{"compound": "MgCd7Te8", "space_group": "F-43m", "method": "r2SCAN+rVV10", "volume per atom [A^3/atom]": 34.4}
{"compound": "NaSCN", "space_group": "Pnma", "experimental value": "volume = 19.36 Å³/atom (diffraction)", "method": "HSEsol", "volume per atom [A^3/atom]": 18.7}
{"compound": "LiLa2FeO6", "space_group": "R-3", "method": "r2SCAN", "remark": "without LO-TO splitting", "highest Γ-point phonon frequency [cm-1]": 699}
{"compound": "Cu2CdIn2Se5", "space_group": "C2221", "method": "HSE06", "calculated min. direct gap [eV]": 0.82}
{"compound": "1T-SnSe2", "experimental value": "density = 6.01 g/cm³ (trigonal), cohesive energy = 3.03 eV per atom (heats of formation)", "method": "r2SCAN+rVV10", "calculated density [g/cm3]": 5.82, "E_compound − E_competing phases [meV/atom]": -67, "cohesive energy of the solid [eV/atom]": 3.40}
{"compound": "Ca2FeSbO6", "space_group": "P21/m", "method": "r2SCAN", "formation energy from the elements [eV/atom]": -2.38}
{"compound": "SiSe", "space_group": "Cmc21", "method": "r2SCANh", "calculated min. direct gap [eV]": 1.09, "calculated band gap including spin-orbit coupling [eV]": 1.00, "calculated density [g/cm3]": 3.48, "E_compound − E_competing phases [meV/atom]": 56}
{"compound": "V5S8", "space_group": "C2/m", "method": "r2SCAN", "volume per atom [A^3/atom]": 17.4}